PET-MAD-S 1.6 (machine-learned potential) run on W3Ti2 (#69) finished: volume = 16.1 Å³ per atom
DFT (PBEsol) run on Pb2ZrSnO6 (I4/m), at 8 GPa finished: volume = 13.1 Å³ per atom
SevenNet-l3i5 (machine-learned potential) run on InTi3N4 (#221) finished: volume = 10.5 Å³ per atom
DFT (PBEsol) run on ZnCd2Te3 (#119) finished: volume = 32.0 Å³ per atom
r2SCAN+SOC run on InBSb2 (#156), pressure: 4.5 GPa finished: volume = 24.2 Å³ per atom
DFT (PBEsol) run on MgMo4Al (C2/m), -2.4% biaxial strain in the (001) plane finished: volume = 15.5 Å³ per atom
PET-OMat-S (machine-learned potential) run on Fe4Co (Fmmm) finished: volume = 11.5 Å³ per atom
r2SCAN+D3(BJ)-ATM run on ordered InP0.25As0.75 (#35), +3.6% (100) biaxial strain finished: volume = 28.8 Å³ per atom
MACE-MPA-0 (machine-learned potential) run on Fe4Ni (Fmmm), +2% biaxial strain in the (001) plane finished: volume = 12.1 Å³ per atom
PBE+U run on VBaGe2O7 (#63) finished: volume = 15.1 Å³ per atom
rigid-ion Morse (force field) run on Ti3CaSr2O9 (#123) finished: volume = 11.8 Å³ per atom
vdW-DF-C09 run on alpha-B2O3 (#152) finished: volume = 8.6 Å³ per atom; vs experiment: volume = 9.05 Å³/atom (diffraction)